Calculated properties

Formula & Symmetry & System & Functional & Remark & Result & expt. \\
\hline
Cd2 Rh1 W1 & Fm-3m & in the unit cell of MnRhCd$_{2}$ & r2SCAN meta-GGA & - & density of states N(E) averaged over approximately E$_{F}$ ± 0.2 eV 1.969 states/eV per atom; mean Fermi velocity ⟨v$_{F}$⟩ 1.507 10⁵ m/s & - \\
Al2 As1 P1 & R3m & - & DFT (PBE) & - & m$_{e}$* 0.32 m0 & - \\
B2 Cr1 Zr2 & P4/mbm & +2% isotropic strain within the (001) plane & DFT (PBE) & not the ground state & unit cell dimension a 6.332 Å; c lattice constant 3.368 Å; density 6.298 g/cc; avg. NN distance r$_{NN}$ 2.264 Å; minimum distance from Zr to its nearest neighbors 2.533 Å; longest Zr bond length in the first coordination shell 2.861 Å & - \\
Lu2 O3 & P6/mmm & - & DFT (PBEsol) & without LO-TO splitting & top zone-centre optical mode 691 cm⁻¹ & Lu2 O3 (Ia-3): highest zone-centre phonon = 612 cm⁻¹ (Raman) \\
Cl6 Ge1 Zn1 & R-3 & in the unit cell of ZnSnCl$_{6}$ & DFT (PBE) & - & avg. NN distance r$_{NN}$ 2.390 Å; mean bond length between the Ge site and its 6 nearest neighbours 2.368 Å & - \\
BaTiO2S & Pmm2 & - & MACE-MPA-0+D3(BJ) (machine-learned potential) & - & mean atomic volume 17.5 A^3/atom & - \\
Ni7 Pd1 & P2/m & +3% biaxial (001) strain at constant perpendicular cell length & MACE-MPA-0 (machine-learned potential) & - & strain energy 28.78 meV per atom; average in-plane normal stress (+ tensile, − compressive) 12.13 GPa & - \\
LaIr2 & Fd-3m & on the lattice of SrIr2 & DFT (PBEsol) & doubtful & density of states N(E) averaged over approximately E$_{F}$ ± 0.2 eV 0.532 states/eV per atom & - \\
SiCO4 & C2221 & -3.6% uniaxial strain along [001], other dimensions held & DFT (PBEsol) & - & avg. NN distance r$_{NN}$ 1.424 Å; minimum distance from Si to its nearest neighbors 1.627 Å; longest Si bond length in the first coordination shell 1.638 Å & - \\
TiSi & Cmmm & at 7.5 GPa & DFT (PBEsol) & - & lowest zone-center optical phonon frequency (negative if imaginary) 182.2 cm⁻¹ & - \\
Ag1 Li1 Sn1 & P6$_{3}$/mmc & - & MACE-MPA-0 (machine-learned potential) & - & mean atomic volume 20.0 A^3/atom & - \\
InN & F-43m & +3% uniaxial strain along [110], other dimensions held & DFT (PBE) & - & strain energy 9.110 meV per atom; uniaxial stress (+ tensile, − compressive) 5.822 GPa & - \\
CoNiSi2 & Pmc21 & at 3 GPa & DFT (PBE) & - & unit cell dimension a 3.097 Å; cell parameter along the b axis 5.806 Å; c lattice constant 5.232 Å; density 6.135 g/cc; avg. NN distance r$_{NN}$ 2.269 Å; minimum distance from Ni to its nearest neighbors 2.292 Å & - \\
RbVO2 & P4/mmm & - & DFT (PBEsol) & - & magnetic moment per atom 0.50 Bohr magnetons per atom & - \\
AgAlTe2 & I-42d & +2.25% biaxial strain in the (001) plane & DFT-LDA & - & m$_{e}$* 0.08 m0 & - \\
Ag3Bi2SbSe6 & P-3m1 & +1.2% shear strain between [1-100] and [0001] & r2SCAN meta-GGA & - & strain energy 0.232 meV per atom; τ 0.253 GPa & - \\